Simulation summary

Mo<sub>2</sub>SSe<sub>2</sub>Te in P3m1, no. 156, +1.5% biaxial strain in the (0001) plane; rev-vdW-DF2; conduction-band effective mass: 0.65 m₀
Zr<sub>2</sub>Nb<sub>2</sub>MoC<sub>5</sub> in R-3m, no. 166; GGA-PBE; DOS near E<sub>F</sub> (about ±0.2 eV): 0.335 states/eV per atom
SnGeTe2 in Pm; rVV10; theoretical energy gap: 0.2 eV
akimotoite (MgSiO<sub>3</sub>) in R-3, no. 148, -2% uniaxial strain along [0001]; GGA-PBEsol; lattice constant a: 4.760 angstrom; cell length c: 13.32 angstrom; mass per unit volume: 3.827 g/cm3; ⟨d<sub>NN</sub>⟩: 1.812 angstrom; d<sub>min</sub>(Si–first shell): 1.769 angstrom; longest Si bond length in the first coordination shell: 1.832 angstrom [measured: unstrained MgSiO3 (R-3): a = 4.729, c = 13.561 Å (single crystal, single-crystal X-ray diffraction); unstrained MgSiO3 (ilmenite structure, R-3): density = 3.795 g/cm³ (298 K)]
NaLiSn<sub>4</sub>As<sub>4</sub> in P2/m, no. 10, -0.8% biaxial strain in the (001) plane; GGA-PBE; DOS near E<sub>F</sub> (about ±0.2 eV): 0.315 states/eV per atom; E<sub>strain</sub>: 0.908 meV/atom; mean in-plane stress σ<sub>∥</sub> (positive = tensile): -0.756 GPa
Y<sub>4</sub>AsO<sub>4</sub>Cl in P2/m, no. 10, -0.5% uniaxial strain along [010]; GGA-PBE; theoretical smallest direct gap: 1.204 eV
GaVCGe in P3m1, no. 156, at 1.5 GPa; revPBE (remark: doubtful); largest local magnetic moment (spin contribution): 1.506 Bohr magnetons
CoAuCu<sub>2</sub>Sn<sub>4</sub> in P2/m, no. 10, -3% biaxial strain in the (001) plane, other dimensions held; DFT-LDA; DOS near E<sub>F</sub> (about ±0.2 eV): 0.463 states/eV per atom
thortveitite-type Mn2P2O7 in C2/m, -0.5% biaxial strain in the (100) plane; GGA-PBE; magnetic moment per atom: 0.9 μ_B/atom
pyrite-type HAlO<sub>2</sub>; GGA-PBEsol; conduction-band effective mass: 0.36 m₀
Au2BiAsO8 in C2, +3% uniaxial strain along [100], other dimensions held; GGA-PBE; ⟨d<sub>NN</sub>⟩: 1.924 angstrom; d<sub>min</sub>(As–first shell): 1.790 angstrom; longest As bond length in the first coordination shell: 1.863 angstrom
ordered Hf<sub>0.75</sub>Zr<sub>0.25</sub>O<sub>2</sub> in P-1, no. 2; revTPSS (remark: doubtful: it includes the strain energy of another functional's geometry); formation enthalpy: -3.5 eV atom⁻¹
TaWSe<sub>4</sub>, 2D sheet; GGA-PBE; lattice constant a: 3.405 angstrom; b-axis lattice constant: 5.903 angstrom; ⟨d<sub>NN</sub>⟩: 2.568 angstrom; geometric thickness (center to center of the outermost atoms): 3.393 angstrom; d<sub>min</sub>(Ta–first shell): 2.588 angstrom; longest Ta bond length in the first coordination shell: 2.613 angstrom
SnWO5 in Pmma, -1.6% biaxial strain in the (001) plane; rev-vdW-DF2; longest O bond length in the first coordination shell: 2.181 angstrom; strain perpendicular to the (001) plane: 3.725 %
Ge2TeSe in R3m, -3% biaxial strain in the (0001) plane; GGA-PBEsol; strain perpendicular to the (0001) plane: 3.222 %
La2PbHfO6 in R-3; GGA-PBE; conduction-band effective mass: 2.11 m₀
Ge<sub>2</sub>Bi<sub>2</sub>Te<sub>5</sub> in Cm, no. 8; PET-OMat-S (machine-learned potential); formation enthalpy: -0.1 eV atom⁻¹ [measured: Ge2Bi2Te5 (P-3m1): formation enthalpy = -210 kJ/mol (powder, 298 K, EMF of concentration cells)]
AlGaO<sub>3</sub> in R3c, no. 161, +2.4% biaxial strain in the (0001) plane; WC; theoretical energy gap: 3.7 eV [measured: AlGaO3 (alloy, R-3c): band gap = 6.45 eV (film, XPS energy-loss onset)]
TaMoN<sub>2</sub> in P3m1, no. 156; PET-OMat-S (machine-learned potential); lowest zone-center optical phonon frequency (negative if imaginary): 80.24 cm⁻¹
CaSrTi<sub>2</sub>O<sub>6</sub> in Pmm2, no. 25; PBE+U; theoretical smallest direct gap: 2.743 eV
LaGdW<sub>2</sub>N<sub>6</sub> in Amm2, no. 38; PBE+U; cell volume per atom: 13 A^3/atom
Li<sub>2</sub>NiHfS<sub>4</sub> in P2/m, no. 10, on the lattice of Li2NiTiS4; rSCAN; DOS near E<sub>F</sub> (about ±0.2 eV): 0.239 states/eV per atom
InBCO, 2D sheet; HSE (remark: doubtful); ionization potential: 8.3 eV
ordered GeS<sub>1.5</sub>Te<sub>0.5</sub> in R-3m, no. 166; SevenNet-l3i5 (machine-learned potential); lowest zone-center optical phonon frequency (negative if imaginary): 46.10 cm⁻¹